Simulation summary

Q: What does PBEsol give for NbNiSn (space group F-43m)?
A: The elastic constant C44 is 65.21 GPa, the free-carrier plasma energy averaged over all directions is 3.576 eV, the (ρλ)_avg over directions is 10.37 10⁻¹⁶ Ω m², the isotropic Poisson ratio (VRH) is 0.307, the longitudinal wave speed cL in a polycrystal is 5.423 km s⁻¹ and the polycrystalline transverse sound velocity is 2.861 km s⁻¹.

Task: estimate the Stillinger-Weber (force field) result for Zn3S2Te (space group I-4m2).
Answer: elastic constant C44 26.62 GPa, isotropic Poisson ratio (VRH) 0.354, longitudinal wave speed cL in a polycrystal 5.229 km s⁻¹, polycrystalline transverse sound velocity 2.484 km s⁻¹ and Debye temperature derived from elastic moduli 293.4 K

Q: What does PBEsol give for MgHg4S3Te2 (space group I-4m2)?
A: The elastic constant C44 is 16.05 GPa, the isotropic Poisson ratio (VRH) is 0.380, the longitudinal wave speed cL in a polycrystal is 3.128 km s⁻¹, the polycrystalline transverse sound velocity is 1.377 km s⁻¹ and the Debye temperature derived from elastic moduli is 151.5 K.

Task: estimate the PET-OMat-S+D3(BJ) (machine-learned potential) result for Al7NP3As3 (space group R3m).
Answer: elastic constant C44 35.49 GPa, isotropic Poisson ratio (VRH) 0.314, empirically estimated Vickers hardness 5.452 GPa, longitudinal wave speed cL in a polycrystal 6.531 km s⁻¹, polycrystalline transverse sound velocity 3.402 km s⁻¹ and Debye temperature derived from elastic moduli 419.0 K

Task: estimate the MACE-MPA-0 (machine-learned potential) result for In5PSb4 (space group R3m).
Answer: elastic constant C44 15.08 GPa, isotropic Poisson ratio (VRH) 0.320, empirically estimated Vickers hardness 2.687 GPa, longitudinal wave speed cL in a polycrystal 3.554 km s⁻¹, polycrystalline transverse sound velocity 1.827 km s⁻¹ and Debye temperature derived from elastic moduli 188.0 K

Q: What does PET-OMat-S (machine-learned potential) give for La2InN (space group P63/mmc)?
A: The elastic constant C44 is 21.07 GPa, the isotropic Poisson ratio (VRH) is 0.330, the longitudinal wave speed cL in a polycrystal is 3.566 km s⁻¹, the polycrystalline transverse sound velocity is 1.797 km s⁻¹ and the Debye temperature derived from elastic moduli is 203.6 K.

Task: estimate the SevenNet-0 (machine-learned potential) result for InB2P3 (space group P3m1) (remark: doubtful: the cell is unstable against strain in DFT).
Answer: elastic constant C44 1.79 GPa and isotropic Poisson ratio (VRH) 0.437

Task: estimate the PBEsol result for CoCu4Sn (space group F-43m) (remark: not the ground state).
Answer: elastic constant C44 55.14 GPa, isotropic Poisson ratio (VRH) 0.359, longitudinal wave speed cL in a polycrystal 4.690 km s⁻¹, polycrystalline transverse sound velocity 2.201 km s⁻¹ and Debye temperature derived from elastic moduli 314.6 K

Task: estimate the PBEsol result for Na3BiS4 (space group I-43m).
Answer: elastic constant C44 6.21 GPa, isotropic Poisson ratio (VRH) 0.341, longitudinal wave speed cL in a polycrystal 3.103 km s⁻¹, polycrystalline transverse sound velocity 1.526 km s⁻¹ and Debye temperature derived from elastic moduli 179.8 K

Task: estimate the PET-MAD-S 1.6+D3(BJ) (machine-learned potential) result for Rb5AuI4 (space group I4/mmm).
Answer: elastic constant C44 2.91 GPa, isotropic Poisson ratio (VRH) 0.268, longitudinal wave speed cL in a polycrystal 2.210 km s⁻¹, polycrystalline transverse sound velocity 1.244 km s⁻¹ and Debye temperature derived from elastic moduli 113.9 K

Q: What does PBEsol give for Hg5S4Te (space group R3m)?
A: The elastic constant C44 is 11.71 GPa, the isotropic Poisson ratio (VRH) is 0.379, the longitudinal wave speed cL in a polycrystal is 3.085 km s⁻¹, the polycrystalline transverse sound velocity is 1.360 km s⁻¹ and the Debye temperature derived from elastic moduli is 152.3 K.

Q: What does SevenNet-0 (machine-learned potential) give for BaZn2SiSn (space group I4mm)?
A: The elastic constant C44 is 12.98 GPa, the isotropic Poisson ratio (VRH) is 0.371, the longitudinal wave speed cL in a polycrystal is 3.265 km s⁻¹, the polycrystalline transverse sound velocity is 1.478 km s⁻¹ and the Debye temperature derived from elastic moduli is 172.3 K.

Task: estimate the PET-OMat-S (machine-learned potential) result for AgInSeTe (space group R3m).
Answer: elastic constant C44 6.05 GPa, isotropic Poisson ratio (VRH) 0.360, longitudinal wave speed cL in a polycrystal 2.921 km s⁻¹, polycrystalline transverse sound velocity 1.366 km s⁻¹ and Debye temperature derived from elastic moduli 144.1 K

Task: estimate the SevenNet-0 (machine-learned potential) result for RbHgScF6 (space group P312).
Answer: elastic constant C44 9.19 GPa, isotropic Poisson ratio (VRH) 0.331, longitudinal wave speed cL in a polycrystal 2.969 km s⁻¹, polycrystalline transverse sound velocity 1.492 km s⁻¹ and Debye temperature derived from elastic moduli 182.8 K

Task: estimate the PBEsol result for Al3PBi2 (space group P3m1).
Answer: elastic constant C44 20.01 GPa, isotropic Poisson ratio (VRH) 0.289, longitudinal wave speed cL in a polycrystal 4.042 km s⁻¹, polycrystalline transverse sound velocity 2.203 km s⁻¹ and Debye temperature derived from elastic moduli 241.7 K

Q: What does SG4 give for InAlPSb (space group P-4m2)?
A: The elastic constant C44 is 35.35 GPa, the isotropic Poisson ratio (VRH) is 0.303, the empirically estimated Vickers hardness is 4.158 GPa, the longitudinal wave speed cL in a polycrystal is 4.623 km s⁻¹, the polycrystalline transverse sound velocity is 2.458 km s⁻¹ and the Debye temperature derived from elastic moduli is 273.2 K.

Q: What does MACE-MPA-0 (machine-learned potential) give for W2Si3C5 (space group P3m1)?
A: The elastic constant C44 is 85.50 GPa, the isotropic Poisson ratio (VRH) is 0.269, the longitudinal wave speed cL in a polycrystal is 6.588 km s⁻¹, the polycrystalline transverse sound velocity is 3.703 km s⁻¹ and the Debye temperature derived from elastic moduli is 545.4 K.

Task: estimate the PET-MAD-S 1.6 (machine-learned potential) result for AuRhO2 (space group P63/mmc).
Answer: elastic constant C44 37.69 GPa, isotropic Poisson ratio (VRH) 0.360, longitudinal wave speed cL in a polycrystal 4.923 km s⁻¹, polycrystalline transverse sound velocity 2.305 km s⁻¹ and Debye temperature derived from elastic moduli 330.9 K

Q: What does PET-OMAD-S (machine-learned potential) give for InGa2Bi3 (space group I-4m2)?
A: The elastic constant C44 is 21.46 GPa, the isotropic Poisson ratio (VRH) is 0.323, the longitudinal wave speed cL in a polycrystal is 2.830 km s⁻¹, the polycrystalline transverse sound velocity is 1.448 km s⁻¹ and the Debye temperature derived from elastic moduli is 149.5 K.

Task: estimate the PET-OMAD-S (machine-learned potential) result for K2Mg2PAs (space group P4mm).
Answer: elastic constant C44 14.43 GPa, isotropic Poisson ratio (VRH) 0.222, longitudinal wave speed cL in a polycrystal 4.638 km s⁻¹, polycrystalline transverse sound velocity 2.771 km s⁻¹ and Debye temperature derived from elastic moduli 310.5 K

Experimentally, SrPdSi3 (I4mm) has a Debye temperature of 359 K (polycrystal, calorimetric, low-temperature heat capacity).
Task: estimate the PET-OMAD-S (machine-learned potential) result for SrPdSi3 (space group I4mm).
Answer: elastic constant C44 55.37 GPa, isotropic Poisson ratio (VRH) 0.294, longitudinal wave speed cL in a polycrystal 5.373 km s⁻¹, polycrystalline transverse sound velocity 2.901 km s⁻¹ and Debye temperature derived from elastic moduli 366.7 K

Task: estimate the SevenNet-l3i5 (machine-learned potential) result for CaAlSi (space group I41md).
Answer: elastic constant C44 25.41 GPa, isotropic Poisson ratio (VRH) 0.297, longitudinal wave speed cL in a polycrystal 6.259 km s⁻¹, polycrystalline transverse sound velocity 3.360 km s⁻¹ and Debye temperature derived from elastic moduli 397.5 K

Q: What does PBEsol give for Ca2MgNSb (space group P4/mmm)?
A: The elastic constant C44 is 66.30 GPa, the isotropic Poisson ratio (VRH) is 0.177, the longitudinal wave speed cL in a polycrystal is 6.001 km s⁻¹, the polycrystalline transverse sound velocity is 3.759 km s⁻¹ and the Debye temperature derived from elastic moduli is 452.1 K.

In the lab, Nb0.25Ta0.75 (alloy, Im-3m) shows a Debye temperature of 260 K.
Task: estimate the rev-vdW-DF2 result for Ta3Nb (space group Fm-3m).
Answer: elastic constant C44 60.43 GPa, isotropic Poisson ratio (VRH) 0.358, longitudinal wave speed cL in a polycrystal 4.302 km s⁻¹, polycrystalline transverse sound velocity 2.025 km s⁻¹ and Debye temperature derived from elastic moduli 258.9 K